DFT results

1. TiZr$_2$HfO$_8$ [C222, #21]: r²SCAN (remark: without LO-TO splitting) highest zone-center phonon 820 cm⁻¹
2. NbAuCGe [R3m, #160]: PET-MAD-S 1.6 (machine-learned potential) (remark: without LO-TO splitting) highest zone-center phonon 605 cm⁻¹
3. Sb2S3 [C2/m], +1.5% biaxial strain in the (001) plane: r2SCAN+D3(BJ) (remark: without LO-TO splitting) highest zone-center phonon 340 cm⁻¹
4. Cd3In [Pm-3m]: PBEsol (remark: without LO-TO splitting) highest zone-center phonon 123 cm⁻¹
5. CdSc2Si2O8 [P-3c1]: MACE-MPA-0 (machine-learned potential) (remark: without LO-TO splitting) highest zone-center phonon 1043 cm⁻¹
6. TlGeI3 [R3m]: PBEsol (remark: without LO-TO splitting) highest zone-center phonon 102 cm⁻¹
7. AlRhRuTa [P4mm, #99]: PBEsol (remark: without LO-TO splitting) highest zone-center phonon 340 cm⁻¹
8. CsCl-type CoSi [Pm-3m, #221]: LDA (remark: without LO-TO splitting) highest zone-center phonon 284 cm⁻¹; vs experiment: CoSi (P213): highest zone-centre phonon = 420 cm⁻¹ (single crystal, infrared reflectivity)
9. CuCdCa$_2$S$_4$ [P4/mmm, #123]: PET-OMAD-S (machine-learned potential) (remark: without LO-TO splitting) highest zone-center phonon 328 cm⁻¹
10. RuCrCN [R3m, #160]: SevenNet-0 (machine-learned potential) (remark: doubtful: it relaxed to a cell whose proportions differ from the given one's by over 8%; without LO-TO splitting) highest zone-center phonon 761 cm⁻¹
11. KCaSnNbO6 [F-43m]: MACE-MPA-0 (machine-learned potential) (remark: without LO-TO splitting) highest zone-center phonon 824 cm⁻¹
12. AlGaNAs [P3m1, #156], +2% (0001) biaxial strain: SevenNet-0 (machine-learned potential) (remark: without LO-TO splitting) highest zone-center phonon 607 cm⁻¹
13. cubic CsSnBr3 [Pm-3m]: PBE (remark: without LO-TO splitting) highest zone-center phonon 38 cm⁻¹
14. InTe [R3m, #160]: SevenNet-l3i5+D3(BJ) (machine-learned potential) (remark: without LO-TO splitting) highest zone-center phonon 191 cm⁻¹
15. ZnMg$_2$O$_3$ [P-3m1, #164], uniaxially strained by -1.6% along [0001]: r2SCAN+D4 (remark: without LO-TO splitting) highest zone-center phonon 645 cm⁻¹
16. ZrSrO$_3$ [Imma, #74]: PBEsol (remark: without LO-TO splitting) highest zone-center phonon 788 cm⁻¹